{"compound": "beta-BeO", "system": "+3% strain applied along the [100] axis", "experiment": "unstrained BeO (P63mc): band gap = 10.6 eV", "method": "r²SCAN+D3(BJ)", "calculated band gap [eV]": 8.06}
{"compound": "Sr3GeO", "space_group": "Imma", "method": "HSE06", "calculated band gap [eV]": 0.58}
{"compound": "CaMg5Bi4", "space_group": "#164", "method": "HSE06", "calculated band gap [eV]": 0.50}
{"compound": "TaNb4Mo", "space_group": "#65", "system": "+1% strain applied along the [100] axis", "method": "r2SCAN", "calculated band gap [eV]": 0.00}
{"compound": "ordered Cd0.5Zn0.5S", "space_group": "#31", "system": "same cell size and shape as HgZnS2", "method": "r2SCAN", "calculated band gap [eV]": 1.89}
{"compound": "BeCdGeS3O", "space_group": "P1", "method": "SCAN0", "calculated band gap [eV]": 3.99}
{"compound": "SrZnO2", "space_group": "Pnma", "system": "at 8 GPa", "experiment": "SrZnO2 (Pnma): band gap = 3.95 eV (nanostructure, optical absorption edge)", "method": "GLLB-SC", "calculated band gap [eV]": 4.55}
{"compound": "BaZnIn3", "space_group": "#107", "method": "MS1", "calculated band gap [eV]": 0.00}
{"compound": "Sn2Ge2Se3Te", "space_group": "#6", "system": "+4.5% strain applied along the [010] axis", "method": "r2SCAN", "calculated band gap [eV]": 0.76}
{"compound": "Si4C3Ge", "space_group": "#121", "system": "+1% strain applied along the [110] axis", "method": "vdW-DF3-opt2", "remark": "doubtful: the gap is so narrow that the bands may be crossed or inverted", "calculated band gap [eV]": 0.11}
{"compound": "HfZrS2Te2", "space_group": "#164", "system": "biaxially strained by +1.5% in the (0001) plane, cell otherwise fixed", "method": "LDA", "calculated band gap [eV]": 0.00}
{"compound": "Al2NP", "space_group": "P3m1", "system": "at 2.5 GPa", "method": "LDA", "calculated band gap [eV]": 0.00}
{"compound": "CaGe3S4", "space_group": "Pm", "system": "+2.4% biaxial strain in the (010) plane, other dimensions held", "method": "evGW0@r²SCAN", "calculated band gap [eV]": 1.23}
{"compound": "CsKLi2ZrSe4", "space_group": "#3", "method": "HSE06", "calculated band gap [eV]": 3.41}
{"compound": "Ru5Cu3", "space_group": "#38", "method": "HSE06", "calculated band gap [eV]": 0.00}
{"compound": "BTe", "space_group": "#164", "method": "PBEsol+D3(BJ)", "calculated band gap [eV]": 1.58}
{"compound": "Sc2O2BrI", "space_group": "#99", "method": "HSE06+D3(BJ)", "calculated band gap [eV]": 3.16}
{"compound": "GaAl5As6", "space_group": "#25", "method": "TASK", "calculated band gap [eV]": 2.42}
{"compound": "LiSrP", "space_group": "#187", "method": "DD-RSH-CAM", "calculated band gap [eV]": 1.65}
{"compound": "AgCuCdSnSeS3", "space_group": "#1", "system": "biaxially strained by +3% in the (010) plane", "method": "HISS", "calculated band gap [eV]": 1.56}
{"compound": "KLi2F3", "space_group": "#71", "system": "biaxially strained by -1.6% in the (010) plane", "method": "HSE06", "calculated band gap [eV]": 9.49}
{"compound": "Ca6ZrO8", "space_group": "#225", "method": "RS-DDH", "calculated band gap [eV]": 6.87}
{"compound": "Ag2CaCl4", "space_group": "#12", "method": "evGW0@r²SCAN", "calculated band gap [eV]": 4.78}
{"compound": "SrAu2Sn2", "space_group": "P21/m", "method": "LDA", "calculated band gap [eV]": 0.00}
{"compound": "HfCuGe", "space_group": "P63/mmc", "method": "HSE06", "calculated band gap [eV]": 0.00}
{"compound": "chalcopyrite AgAlS2", "space_group": "I-42d", "experiment": "band gap = 3.13 eV (chalcopyrite)", "method": "HSE06", "calculated band gap [eV]": 3.17}
{"compound": "PbMgSSe", "space_group": "#12", "method": "HSE06", "calculated band gap [eV]": 2.28}
{"compound": "Rb2AuCuS2", "space_group": "#12", "method": "SOGGA11", "calculated band gap [eV]": 1.65}
{"compound": "N2S3O2", "space_group": "#15", "system": "at a pressure of 8 GPa", "method": "r²SCAN+D3(BJ)", "calculated band gap [eV]": 1.07}
{"compound": "RbNaMgCl4", "space_group": "#107", "method": "OFR2", "calculated band gap [eV]": 4.81}
{"compound": "Ba2SrW2O9", "space_group": "#166", "method": "SCAN0", "calculated band gap [eV]": 5.12}
{"compound": "Zn2In2O5", "space_group": "R3m", "experiment": "Zn2In2O5 (phase not stated): band gap = 2.9 eV (3.6e+20 carriers per cm³)", "method": "HSE06", "calculated band gap [eV]": 2.47}